Simulation summary

[DFT (PBEsol)] cubic Al1 Pb3 (Pm-3m, No. 221): average volume per atom = 28 Å^3/atom
[r2SCAN meta-GGA] Cd6SeS5 (P-62m): calculated band gap = 1.1 eV
[DFT-LDA] InS (R-3m): lowest optical-branch frequency at the BZ center (negative for an imaginary mode) = 47.26 cm-1
[HSE06 hybrid DFT] monoclinic Cd1 Cl8 Hg1 Pd1 Rb2 (Cm, No. 8) (remark: doubtful: it includes the strain energy of another functional's geometry): enthalpy of mixing ΔH_mix from the C2/m end members Rb2PdHg2Cl8 and Rb2PdCd2Cl8 = 5.190 meV/atom
[r2SCAN+SOC] Sn5Si2C (P3m1), at 4 GPa: electronic DOS in a window of about ±0.2 eV centered on the Fermi energy = 0.182 states/eV per atom
[HISS] monoclinic In2 Se1 Y2 (C2/m, No. 12): calculated band gap = 0.0 eV
[PET-MAD-S 1.6+D3(BJ) (machine-learned potential)] Ca6S5 (C2/m): bulk modulus = 53 GPa
[RPA@r2SCAN] cubic Ca1 Sn1 Sr1 (F-43m, No. 216): formation energy = -0.7 eV per atom
[DFT-LDA] D019 Fe3Ga (P63/mmc), +1.6% uniaxial strain along [0001], other dimensions held: net magnetic moment μ = 1.4 Bohr magnetons per atom
[PET-MAD-S 1.6+D3(BJ) (machine-learned potential)] orthorhombic At1 Cl3 (Cmc2_1, No. 36) (remark: doubtful: it relaxed to a cell whose proportions differ from the given one's by over 8%; without LO-TO splitting): highest optical phonon frequency at Γ = 304 cm-1
[r2SCAN meta-GGA] trigonal Ag1 Cu3 In2 (P3m1, No. 156): bulk resistivity × MFP, c direction = 9.644 10⁻¹⁶ Ω m²
[MGGAC] monoclinic In8 Pb1 Sn1 (C2/m, No. 12): electronic DOS in a window of about ±0.2 eV centered on the Fermi energy = 0.444 states/eV per atom
[r2SCAN+D3(BJ)] hexagonal S2 V1 (P6_3/mmc, No. 194), on the lattice of NbS2: net magnetic moment μ = 0.3 Bohr magnetons per atom
[DFT (PBEsol)] monoclinic As2 Cd1 P2 Pb1 Sr4 (Pm, No. 6): CBM effective mass = 0.79 m_e
[r2SCAN meta-GGA] cubic Fr2 I6 K1 Y1 (Fm-3m, No. 225), on the lattice of Fr2KYBr6: lowest optical-branch frequency at the BZ center (negative for an imaginary mode) = -30.96 cm-1, average high-frequency dielectric constant = 3.703, long-wavelength index of refraction (isotropic average) = 1.924, birefringence (ne − no) = 0.000
[r2SCAN meta-GGA] rhombohedral Ag2 Ca1 Ga1 (R-3m, No. 166): formation energy = -0.2 eV per atom
[DFT (PBEsol)] orthorhombic Ag1 Au1 Sn8 (C222, No. 21): electronic DOS in a window of about ±0.4 eV centered on the Fermi energy = 0.441 states/eV per atom, highest Γ-point phonon frequency of the simulation cell = 147.9 cm-1
[r2SCAN+D3(BJ)] 1T-VTe2, -4.5% biaxial strain in the (0001) plane, other dimensions held: nearest-neighbor distance averaged over all atoms = 2.667 Å, shortest bond length from Te to its first coordination sphere = 2.667 Å, distance from tellurium to the furthest atom in its first coordination sphere = 2.667 Å
[SevenNet-l3i5 (machine-learned potential)] NaCuF2 (R-3m): Hill-averaged shear modulus GH = 10.87 GPa, VRH-averaged elastic modulus E = 29.81 GPa, C11 = 37.86 GPa, C12 = 23.61 GPa, C13 = 35.41 GPa, C33 = 159.4 GPa
[LC-ωPBE] tetragonal Al2 Cu1 K1 Se4 (I-4, No. 82): calculated band gap = 7.0 eV
[Hartree-Fock] LiAgGa2Te4 (I-4), +3.6% uniaxial strain along [110]: strain energy = 4.764 meV/atom, axial stress under uniaxial loading (tensile positive) = 1.231 GPa
[PET-OMat-S (machine-learned potential)] rhombohedral Ge3 S2 Se2 Sn1 (R3m, No. 160): lowest optical-branch frequency at the BZ center (negative for an imaginary mode) = 41.77 cm-1
[r2SCAN meta-GGA] orthorhombic C1 N1 Ti2 V2 (Imm2, No. 44): ρ = 5.162 g/cm3, nearest-neighbor distance averaged over all atoms = 1.984 Å, unit cell dimension a = 3.910 Å, cell parameter along the b axis = 4.280 Å, c-axis lattice parameter = 8.599 Å, mean distance d_avg of the 3 nearest atoms from the V site = 1.964 Å
[TM] hexagonal Al1 B2 Hf4 Te1 (P-6m2, No. 187), on the lattice of Hf4AlC2Te: electronic DOS in a window of about ±0.2 eV centered on the Fermi energy = 0.528 states/eV per atom
[PBE0] orthorhombic V2O5 (Pmmn, No. 59), +0.5% biaxial strain in the (001) plane: calculated direct gap Eg,dir = 4.465 eV [measured: unstrained V2O5 (Pmmn): smallest direct gap = 2.3 eV (powder, diffuse reflectance)]
[HSE06 hybrid DFT] trigonal Ag1 H6 Ir1 K2 (P-3m1, No. 164): formation energy = -0.4 eV per atom
[r2SCAN meta-GGA] tetragonal Ca1 In2 La4 N2 Sr1 (I4/mmm, No. 139): electronic DOS in a window of about ±0.2 eV centered on the Fermi energy = 0.406 states/eV per atom
[PET-OMat-S (machine-learned potential)] trigonal Hg5 Mg3 S5 Te3 (P3m1, No. 156): bulk modulus = 42 GPa
[HSE06 hybrid DFT] monoclinic ordered Sc2Se2.5S0.5 (Pm, No. 6) (remark: doubtful: it includes the strain energy of another functional's geometry): enthalpy of mixing ΔH_mix from the P21/m end members Sc2Se3 and Sc2S3 = -0.852 meV/atom
[DFT (PBEsol)] rhombohedral C3 Ge5 (R3m, No. 160): average volume per atom = 15 Å^3/atom
[HSE06 hybrid DFT] tetragonal Pd1 Ru1 Ti4 (P4/mmm, No. 123): average volume per atom = 15 Å^3/atom
[HSE06 hybrid DFT] hexagonal Ag5 Sr1 (P6/mmm, No. 191): calculated band gap = 0.0 eV